With hybrid DFT (HSE06), we obtain for monoclinic Sr$_{2}$BaBr$_{5}$Cl in No. 6 a total magnetic moment per atom of 0.00 μ_B/atom.

As measured, SnS (orthorhombic, Pnma) has a density of 5.08 g/cm³. Calculations on NaCl-type tin monosulfide with vdW-DF-cx yield a density of 5.23 g cm⁻³, an energy relative to competing phases of 44 meV atom⁻¹ and an electronic density of states at the Fermi level N(E$_{F}$) of 0.01 per eV per atom.

Measurements on LiHg (Pm-3m) find a volume of 17.76 Å³/atom (diffraction). Calculations on CsCl-type LiHg in Pm-3m with r2SCAN+rVV10 yield a cell volume per atom of 17.4 Å³ per atom.

With r2SCAN+rVV10, we obtain for trigonal LiGeSbTe$_{3}$ in No. 156 an enthalpy of formation of -0.34 eV/atom.

Calculations on cubic PdBaGe in No. 198 with DFT (r2SCAN) yield an enthalpy of formation of -0.82 eV/atom.

With DFT (r2SCAN), we obtain for trigonal Bi$_{2}$Cd$_{2}$Sr in No. 164 a cell volume per atom of 32.7 Å³ per atom.

With DFT (r2SCAN), we obtain for rhombohedral PtLi$_{8}$O$_{6}$ in No. 148 a cell volume per atom of 8.4 Å³ per atom.

As measured, MgF2 (P42/mnm) has a formation enthalpy of -263.8 kcal/mol (298 K). Calculations on pyrite-type magnesium fluoride with DFT (r2SCAN) yield an enthalpy of formation of -3.78 eV/atom.

With HSE06+D3, we obtain for rhombohedral ScNaSe$_{2}$ in No. 166 a calculated E$_{g}$ of 2.06 eV.

Calculations on Sc6Rh30Ge19 in P-6 with DFT (r2SCAN) yield a total magnetic moment per atom of 0.00 μ_B/atom.

Calculations on orthorhombic MoNbCsO$_{6}$ in No. 46 with hybrid DFT (HSE06) yield a calculated minimum direct energy gap of 4.09 eV.

With DFT (r2SCAN), we obtain for NaInSe2 in R-3m a static k value of 16.1.

Calculations on rhombohedral ordered Na$_{0.5}$Li$_{0.5}$TeO$_{3}$ in No. 146 with DFT (r2SCAN) yield a cell volume per atom of 12.5 Å³ per atom.

With a learned potential, at 300 K with vibrations, on a structure that the potential relaxed and DFT didn't, we obtain for orthorhombic Al$_{7}$Os$_{3}$Y$_{2}$Si$_{2}$ in No. 63 a MLIP atomic volume at 300 K with phonon contributions of 16.29 Å³ per atom.

Calculations on ScTaO3F2 in Cc with DFT (r2SCAN) yield a density of 5.99 g cm⁻³, an energy relative to competing phases of 43 meV atom⁻¹ and a cohesive energy (E$_{coh}$) of 6.78 eV/atom.

Experiment gives NaSb (P21/c) a band gap of 0.82 eV. Calculations on monoclinic NaSb in No. 14 with DFT (r2SCAN) yield an E$_{g}$^dir (r2SCAN starting bands) of 0.87 eV.